Computed values

Calculations on ordered Hg0.375Zn0.625S [P3m1] (+1% biaxial strain in the (0001) plane) with AM05 yield a V/N of 22 Å^3/atom.

With SevenNet-0+D3(BJ) (machine-learned potential), we obtain for Br2HMgNa [P2/m] (remark: without LO-TO splitting) a highest phonon wavenumber at q = 0 (without LO–TO splitting) of 1848 cm⁻¹.

Calculations on Al4CoPt [P4/mmm] with r2SCAN meta-GGA yield an electronic DOS in a window of about ±0.2 eV centered on the Fermi energy of 0.434 states/eV per atom.

Calculations on iridium triantimonide [Im-3] with SCAN yield a V/N of 25 Å^3/atom. Experiment gives it a volume of 24.76 Å³/atom (diffraction).

Calculations on ScPd4AuZn2 [R-3m] with SevenNet-l3i5 (machine-learned potential) yield a V/N of 16 Å^3/atom.

With DFT-LDA, we obtain for N8Si5Zr [I-4] (-1.5% biaxial strain in the (001) plane) a strain perpendicular to the (001) plane of 2.252 %.

Calculations on GaAlInP3 [P3m1] (P3m1 order with 50% unlike pairs) with GFN1-xTB (tight binding) yield an E_rel (reference: P3m1 ordering, 33% unlike pairs) of -4.167 meV per atom.

Calculations on Au8Ca3 [Im-3m] (at 4.5 GPa) with DFT (PBEsol) yield a calculated E_gap of 0.0 eV.

With SevenNet-l3i5 (machine-learned potential), we obtain for BaO6SnSrTi [Pmm2] (remark: without LO-TO splitting) a highest phonon wavenumber at q = 0 (without LO–TO splitting) of 729 cm⁻¹.

With SevenNet-l3i5 (machine-learned potential), we obtain for Cd2S3SeZn2 [P3m1] a formation energy from the elements of -0.7 eV atom⁻¹.

Calculations on Ga2LiPd [Fm-3m] (at 5 GPa) with DFT (PBEsol) yield an electronic DOS in a window of about ±0.2 eV centered on the Fermi energy of 0.206 states/eV per atom, an average band velocity magnitude at E_F of 11.18 10⁵ m/s, a shear modulus (VRH average) of 40.38 GPa, a Hill Young's modulus E_H of 109.3 GPa, an elastic modulus C11 of 141.5 GPa and an elastic modulus C12 of 115.7 GPa.

With DFT (PBE), we obtain for Ba2HfO6Ti [Fm-3m] a mass per unit volume of 7.143 g cm⁻³, a mean nearest-neighbor separation of 2.194 angstrom, a unit cell dimension a of 8.219 angstrom and an average distance from the Hf site to its 6 nearest neighbors of 2.107 angstrom.

Calculations on BN2Sc [Cm] (-2% biaxial strain in the (001) plane) with CHGNet 0.3.0 (machine-learned potential) yield a strain energy of 8.068 meV per atom and an average in-plane normal stress (+ tensile, − compressive) of -6.688 GPa.

With PBE+U, we obtain for CoCr8O16Zn3 [C222] a largest local magnetic moment (spin contribution) of 2.940 μ_B.

With r2SCAN meta-GGA, we obtain for awaruite (FeNi3) a net spin moment of 1.3 μB/atom. In the lab, it shows a saturation moment per atom of 1.2 μB (Cu3Au type, 0 K, ordered state).

With r2SCAN meta-GGA, we obtain for B4FeNa6O10 [P-1] a net spin moment of 0.2 μB/atom.

With r2SCAN meta-GGA, we obtain for Li3TaO4 [Pmn21] (remark: doubtful: it includes the strain energy of another functional's geometry) a formation energy from the elements of -2.7 eV atom⁻¹.

With DFT-LDA, we obtain for HfMoS8V2 [P2/m] an electronic DOS in a window of about ±0.4 eV centered on the Fermi energy of 0.652 states/eV per atom.

Calculations on O8STe3Y8 [P4/mmm] with HSE06@PBE yield a calculated E_gap of 1.7 eV.

Calculations on Mg2O6SiTi [R3] with DFT (PBEsol) yield a hole effective mass (harmonic mean over directions) of 1.704 m₀, a shear modulus (VRH average) of 100.9 GPa, a Hill Young's modulus E_H of 255.9 GPa, an elastic modulus C11 of 370.2 GPa and an elastic modulus C12 of 152.0 GPa.

Calculations on Hf2Pt2S7Se [Cm] with DFT (PBE) yield a mass per unit volume of 6.620 g cm⁻³, a mean nearest-neighbor separation of 2.445 angstrom, a unit cell dimension a of 12.15 angstrom, a b-axis length of 7.363 angstrom, a length of lattice vector c of 7.278 angstrom and a ∠(a, c) of the conventional cell of 126.0 °.

With r2SCAN meta-GGA, we obtain for C2Co6MgTi [P4/mmm] a formation energy from the elements of -0.1 eV atom⁻¹.

Calculations on niobium pentoxide [Pmmn] with PET-OMAD-S (machine-learned potential) yield a bulk modulus B of 155 GPa.

Calculations on Mg4CdZnO6 [P-3m1] (-2% uniaxial strain along [11-20]) with DFT (PBEsol) yield a unit cell dimension a of 3.037 angstrom, a length of lattice vector c of 15.09 angstrom, a mass per unit volume of 5.180 g cm⁻³, a mean nearest-neighbor separation of 2.114 angstrom, a shortest O–neighbor distance in the first coordination shell of 2.082 angstrom and a maximum distance from O to its first-shell neighbors of 2.329 angstrom.

Calculations on lanthanum scandate [P3m1] with HSEsol yield a calculated E_gap of 5.1 eV. In the lab, LaScO3 (Pnma) shows a band gap of 6.0 eV (onset of optical conductivity).

With DFT-LDA, we obtain for a nanosheet of ReS3SeW (remark: doubtful) a work function of 4.7 eV.

With rigid-ion Morse (force field), we obtain for NiO [R-3m] (+5.4% shear strain between [1-100] and [0001]) a strain energy of 9.413 meV per atom and a shear stress of 5.995 GPa.

Calculations on Zr4WC5 [R-3m] (+3% uniaxial strain along [0001]) with DFT (PBEsol) yield an electronic DOS in a window of about ±0.2 eV centered on the Fermi energy of 0.225 states/eV per atom, a strain energy of 13.13 meV per atom and an axial stress under uniaxial loading (tensile positive) of 11.94 GPa.

Calculations on Cu2ScGaO4 [P-3m1] with r2SCAN meta-GGA yield a calculated lowest direct bandgap of 1.798 eV.

With DFT-LDA, we obtain for spinel germanium nitride a calculated E_gap of 2.1 eV.

With SevenNet-0 (machine-learned potential), we obtain for Al3CoIr2 [C2/m] a V/N of 13 Å^3/atom.

With GFN1-xTB (tight binding), we obtain for ordered Ge0.125Si0.875C [P3m1] (remark: without LO-TO splitting) a highest phonon wavenumber at q = 0 (without LO–TO splitting) of 778 cm⁻¹.